Simulation summary

r2SCAN+D3 gives Nb₂AlC MAX phase a formation energy per atom of -0.59 eV atom⁻¹.
Experiment gives PtSi (Pnma) a formation enthalpy of -120 kJ/mol (298.15 K). GGA-PBEsol gives orthorhombic PtSi in Pnma a formation energy per atom of -0.73 eV atom⁻¹.
LAK predicts that Cs₂CuNbSe₄ in No. 70 has a formation energy per atom of -1.19 eV atom⁻¹.
rev-vdW-DF2 predicts that Ta5Ge3 in I4/mcm has a formation energy per atom of -0.36 eV atom⁻¹.
RPBE gives kosmochlor (NaCrSi₂O₆) a formation energy per atom of -2.30 eV atom⁻¹.
HSEsol predicts that Pd2MnSn in Fm-3m has a formation energy per atom of -0.75 eV atom⁻¹.
vdW-DF2 gives GdSi in No. 62 a formation energy per atom of -0.59 eV atom⁻¹.
BEEF-vdW predicts that BaZnOS in Cmcm has a formation energy per atom of -1.86 eV atom⁻¹.
In experiments on CaF2 (Fm-3m), the formation enthalpy is -1215 kJ/mol (298.15 K). PBE0 predicts that α-CaF₂ has a formation energy per atom of -4.10 eV atom⁻¹.
LAK gives CuFeSe₂ in No. 111 a formation energy per atom of -0.41 eV atom⁻¹.
r2SCAN+D3 predicts that Fe₂CoGa in No. 216 has a formation energy per atom of -0.14 eV atom⁻¹.
Measurements on Co2TiGa (Fm-3m) find a formation enthalpy of -217 kJ/mol (give or take 0.027, at 298 K, by direct synthesis calorimetry). r2SCAN+rVV10 predicts that Co₂TiGa in No. 225 has a formation energy per atom of -0.52 eV atom⁻¹.
rev-vdW-DF2 gives Tl4Ta2S11 in P-1 a formation energy per atom of -0.61 eV atom⁻¹.
optB86b-vdW gives defect chalcopyrite HgGa2S4 in I-4 a formation energy per atom of -0.57 eV atom⁻¹.
Measurements on Lu5Ge3 (P63/mcm) find a formation enthalpy of -744.8 kJ/mol (298.15 K). rev-vdW-DF2 gives Lu₅Ge₃ in No. 193 a formation energy per atom of -0.80 eV atom⁻¹.
vdW-DF-cx predicts that zircon-type LuVO4 in I41/amd has a formation energy per atom of -3.08 eV atom⁻¹.